ordered In$_{0.5}$Al$_{0.5}$Sb (space group No. 156) / sX-LDA / calculated E$_{gap}$: 0.9 eV
Ag$_{2}$GaAlSe$_{4}$ (space group No. 121) / r2SCAN+D4+SOC / m$_{h}$* (harmonic average over directions): 0.278 m_e
LaIrIn$_{3}$ (space group No. 107) / DFT-LDA / formation enthalpy: -0.4 eV/atom
SrZnCdF$_{6}$ (space group No. 149), +2% biaxial strain in the (0001) plane / MN15 / cell volume per atom: 15 A^3/atom
GaNbO$_{4}$ (space group No. 18) / r²SCAN / cell volume per atom: 11 A^3/atom [experimental value: GaNbO4 (C2): volume 12.59 Å³/atom (diffraction)]
Mg$_{3}$Sc$_{2}$Au$_{2}$Zn (space group No. 115) / HSE / cell volume per atom: 19 A^3/atom
TaCu$_{2}$Al$_{3}$ (space group No. 123), on the lattice of TaCu2Zn3 / HSE / average DOS within approximately ±0.2 eV of the Fermi level: 0.280 states/eV per atom
CaS2 (space group Immm) / TASK / m$_{h}$* (harmonic average over directions): 0.532 m_e
TaRuNiZn (space group No. 216) / DFT-LDA / min. optical phonon freq. at Γ (imag. as negative): 173.2 cm-1
Ru2GeZn (space group P4/mmm) / PET-OMat-S (machine-learned potential) / cell volume per atom: 14 A^3/atom
K2In2SiGe3O12 (space group P1) / r²SCAN / cell volume per atom: 13 A^3/atom
Pt$_{2}$ZnGa$_{2}$ (space group No. 164) / GGA-PBEsol (remark: without LO-TO splitting) / highest phonon wavenumber at q = 0 (without LO–TO splitting): 223 cm-1
Sr$_{2}$PoS (space group No. 123) / r²SCAN / mean electronic dielectric constant ε$_{∞}$: 5.179 / long-wavelength refractive index n$_{∞}$ averaged over polarisation directions: 2.276 / optical anisotropy Δn (n$_{e}$ − n$_{o}$): -0.037
Mg4Zn2In (space group R-3m) / GGA-PBEsol / min. optical phonon freq. at Γ (imag. as negative): 73.45 cm-1
AlBN$_{2}$ (space group No. 6), at 10 GPa / r2SCAN+rVV10 (remark: doubtful: two programs disagree under rev-vdW-DF2) / κ$_{ph}$ ∥ c at 300 K: 136.1 W/m·K
AlIn$_{3}$P$_{2}$AsSb (space group No. 1) / HSE / maximum phonon frequency at Γ (simulation cell): 407.5 cm-1 / alloy formation enthalpy from the I$\bar{4}$ parent compounds In$_{4}$P$_{2}$AsSb and Al$_{4}$P$_{2}$AsSb: 3.243 meV atom⁻¹
Nb$_{2}$Pd (space group No. 129) / HSEsol (remark: without LO-TO splitting) / highest phonon wavenumber at q = 0 (without LO–TO splitting): 253 cm-1
ZrMoSi$_{2}$ (space group No. 26) / DFT-LDA / formation enthalpy: -0.6 eV/atom
FeB-type HfSi (space group No. 62), at 7.5 GPa / r²SCAN / largest Si–ligand distance in the first coordination shell: 2.835 Å / volume change: -4.236 %
TaPd2Pt (space group P4/mmm) / PBEsol+DMFT / largest paramagnetic-state d-shell local moment at long times: 0.034 μB / max. instantaneous d moment: 0.781 μB / mass enhancement factor: 1.012
YCuInAl$_{4}$ (space group No. 123) / SevenNet-l3i5 (machine-learned potential) / C$_{44}$: 22.40 GPa / ν$_{VRH}$: 0.359 / isotropic aggregate V$_{P}$: 4.964 km/s / polycrystalline transverse sound velocity: 2.331 km/s / Debye temperature Θ$_{D}$ from the average sound velocity: 292.3 K
chalcopyrite CdSiP$_{2}$, +1.5% uniaxial strain along [100] / N12 (remark: without LO-TO splitting) / highest phonon wavenumber at q = 0 (without LO–TO splitting): 487 cm-1
In$_{4}$BAs$_{3}$Sb$_{2}$ (space group No. 8) / HSE / cell volume per atom: 27 A^3/atom
Ba$_{2}$Ag$_{2}$S$_{2}$Se (space group No. 12) / vdW-DF3-opt2 / formation enthalpy: -1.3 eV/atom